First-principles data

hybrid DFT (HSE06) predicts that InGa3N4 [P63mc] has a calculated direct band gap of 2.33 eV. In the lab, InGa3N4 (alloy, P63mc) shows a band gap of 2.55 eV (film, 105 nm, 295 K, optical transmission).
hybrid DFT (HSE06) predicts that Rb₂RaH₄ [I4̄2d, no. 122] has a calculated electronic band gap of 3.9 eV.
DD-r2SCANH with spin-orbit coupling predicts that CuAlSiTe₄ [I4̄, no. 82] has a calculated electronic band gap of 1.0 eV.
HSE (32% exact exchange) gives the C point defect in the Al₁₇Ga₂₈In₃N₄₈ host a ΔE_mix (unstrained binary reference) of 39 meV per cation.